Within AM05+U+SOC, La2AuZnSi2 in P-6m2 is found to have a density of states N(E) averaged over approximately EF ± 0.2 eV of 0.877 states/eV per atom.
LaCr2Si2C in P4/mmm (uniaxial strain ε = -1% along [001]) was studied in GGA-PBEsol, where its density of states N(E) averaged over approximately EF ± 0.2 eV equals 0.693 states/eV per atom, its elastic strain energy equals 1.188 meV/atom and its uniaxial normal stress (compression negative) equals -2.761 GPa.
La3SnO in Pm-3m (under biaxial strain of +1.6% in the (001) plane) was studied in AM05, where its density of states N(E) averaged over approximately EF ± 0.2 eV equals 0.997 states/eV per atom, its elastic strain energy equals 5.677 meV/atom and its average in-plane stress (tensile positive) equals 2.245 GPa.
Mg2Sc2Ag3 in R-3m was studied in HSE12, where its density of states N(E) averaged over approximately EF ± 0.2 eV equals 0.397 states/eV per atom.
YZn2Si in Amm2 (at the lattice parameters of YZn2Ga) was studied in GGA-PBEsol, where its density of states N(E) averaged over approximately EF ± 0.2 eV equals 0.314 states/eV per atom.
Within rVV10, rock-salt lanthanum monoxide is found to have a density of states N(E) averaged over approximately EF ± 0.2 eV of 0.546 states/eV per atom and a ⟨vF⟩ of 6.544 10⁵ m/s.
OsO2 in P42/mnm (+5.4% shear strain between [110] and [001]) was studied in r2SCAN meta-GGA, where its density of states N(E) averaged over approximately EF ± 0.2 eV equals 0.415 states/eV per atom, its Drude plasma energy ħω_p averaged over directions equals 3.414 eV, its product of resistivity and electron mean free path, averaged over directions equals 16.64 10⁻¹⁶ Ω m², its elastic strain energy equals 11.25 meV/atom and its tangential stress equals 6.251 GPa.
hexagonal zirconium(II) oxide was studied in HSE06 hybrid DFT, where its density of states N(E) averaged over approximately EF ± 0.2 eV equals 0.018 states/eV per atom.
IrAg2CuAl4 in P3m1 was studied in r2SCAN meta-GGA, where its density of states N(E) averaged over approximately EF ± 0.2 eV equals 0.223 states/eV per atom.
Cu3Ni in P63/mmc (at the lattice parameters of Cu3Al) was studied in MS-B86bl, where its density of states N(E) averaged over approximately EF ± 0.2 eV equals 0.532 states/eV per atom.
V7Ge in Pm-3 was studied in GGA-PBEsol, where its density of states N(E) averaged over approximately EF ± 0.2 eV equals 0.925 states/eV per atom, its VRH shear modulus G equals 88.89 GPa, its VRH Young's modulus equals 231.9 GPa, its C11 equals 312.9 GPa, its C12 equals 140.0 GPa and its C44 equals 90.56 GPa.
Ti3VC2N2 in P4mm was studied in SCAN, where its density of states N(E) averaged over approximately EF ± 0.2 eV equals 0.347 states/eV per atom.
Within HSE12s+SOC, Ti3SSe3Te2 in P3m1 is found to have a density of states N(E) averaged over approximately EF ± 0.2 eV of 0.252 states/eV per atom.
As measured, unstrained Mn3ZnC (Pm-3m) has an ordered moment of 1.3 μB (powder, for Mn, 295 K, neutron diffraction). Mn3ZnC in Pm-3m (under biaxial strain of +1.2% in the (110) plane) was studied in GGA-PBEsol, where its density of states N(E) averaged over approximately EF ± 0.2 eV equals 0.971 states/eV per atom, its DOS spin polarization near EF equals -21.88 %, its largest on-site spin moment equals 1.906 μB, its elastic strain energy equals 2.001 meV/atom and its average in-plane stress (tensile positive) equals 2.361 GPa.
Within r2SCAN meta-GGA, Ti4CoSi in I422 is found to have a density of states N(E) averaged over approximately EF ± 0.2 eV of 1.273 states/eV per atom, a Drude plasma energy ħω_p averaged over directions of 2.621 eV, an in-plane Drude plasma frequency of 1.719 eV, a c-axis unscreened plasma energy of 3.834 eV, a product of resistivity and electron mean free path, averaged over directions of 15.99 10⁻¹⁶ Ω m² and a ρλ perpendicular to the c-axis of 29.26 10⁻¹⁶ Ω m².
Within DFT-LDA, SnPbGe4 in Imm2 (under +4.5% shear between [010] and [100]) is found to have a density of states N(E) averaged over approximately EF ± 0.2 eV of 0.164 states/eV per atom, an elastic strain energy of 3.263 meV/atom and a tangential stress of 0.854 GPa.
Mg5PdAl in P4/mmm (at the lattice parameters of Mg5PdIn) was studied in GGA-PBEsol, where its density of states N(E) averaged over approximately EF ± 0.2 eV equals 0.345 states/eV per atom.
Within DFT-LDA, Cu3In in I4/mmm (on the lattice of Cu3Al) is found to have a density of states N(E) averaged over approximately EF ± 0.2 eV of 0.275 states/eV per atom and a ⟨vF⟩ of 11.77 10⁵ m/s.
V3P in Pm-3n was studied in r2SCAN meta-GGA (remark: doubtful: the average over energy may be far from the value at the Fermi level itself, and can even change the other way), where its density of states N(E) averaged over approximately EF ± 0.2 eV equals 0.591 states/eV per atom.
HfZr3Pd2 in P4mm was studied in WC, where its density of states N(E) averaged over approximately EF ± 0.2 eV equals 0.727 states/eV per atom.
Within r2SCAN+rVV10, Pt2Pd in I4/mmm is found to have a density of states N(E) averaged over approximately EF ± 0.2 eV of 1.810 states/eV per atom and a ⟨vF⟩ of 3.469 10⁵ m/s.
Within revTPSS, HfZrZn2 in Fm-3m is found to have a density of states N(E) averaged over approximately EF ± 0.2 eV of 0.239 states/eV per atom and a ⟨vF⟩ of 4.038 10⁵ m/s.
Hf5Pd in P4/mmm was studied in vdW-DF3-opt1, where its density of states N(E) averaged over approximately EF ± 0.2 eV equals 1.000 states/eV per atom.
HfCu in Pmma was studied in r2SCAN+SOC, where its density of states N(E) averaged over approximately EF ± 0.2 eV equals 1.307 states/eV per atom and its ⟨vF⟩ equals 2.206 10⁵ m/s.
Within GGA-PBEsol, VWPd2 in Cmmm is found to have a density of states N(E) averaged over approximately EF ± 0.2 eV of 0.884 states/eV per atom, a ⟨vF⟩ of 3.585 10⁵ m/s, a VRH shear modulus G of 114.2 GPa, a VRH Young's modulus of 297.8 GPa, a Drude plasma energy ħω_p averaged over directions of 5.591 eV and a product of resistivity and electron mean free path, averaged over directions of 8.025 10⁻¹⁶ Ω m².
Within r2SCAN meta-GGA, TiHf2Ga in P4/mmm is found to have a density of states N(E) averaged over approximately EF ± 0.2 eV of 0.836 states/eV per atom, a Drude plasma energy ħω_p averaged over directions of 3.696 eV, an in-plane Drude plasma frequency of 3.698 eV, a c-axis unscreened plasma energy of 3.692 eV, a product of resistivity and electron mean free path, averaged over directions of 13.01 10⁻¹⁶ Ω m² and a ρλ perpendicular to the c-axis of 13.05 10⁻¹⁶ Ω m².
LaCd3Al2 in P6/mmm was studied in HSE12s+SOC, where its density of states N(E) averaged over approximately EF ± 0.2 eV equals 0.518 states/eV per atom.
MoPd8 in I4/mmm was studied in vdW-DF-cx, where its density of states N(E) averaged over approximately EF ± 0.2 eV equals 0.867 states/eV per atom.
CoMn3Ni4 in P4/mmm (uniaxial strain ε = +2.4% along [110]) was studied in GGA-PBEsol (remark: not the ground state), where its density of states N(E) averaged over approximately EF ± 0.2 eV equals 1.332 states/eV per atom, its DOS spin polarization near EF equals 12.31 %, its largest on-site spin moment equals 1.783 μB, its elastic strain energy equals 3.445 meV/atom and its uniaxial normal stress (compression negative) equals 4.361 GPa.
BaCuAlSi2 in I-4m2 was studied in HSE12s, where its density of states N(E) averaged over approximately EF ± 0.2 eV equals 0.171 states/eV per atom.
SrGaSi in I41md was studied in HSE06 hybrid DFT, where its density of states N(E) averaged over approximately EF ± 0.2 eV equals 0.336 states/eV per atom.
Ti5Mo in P-3m1 was studied in DFT-LDA, where its density of states N(E) averaged over approximately EF ± 0.2 eV equals 1.707 states/eV per atom.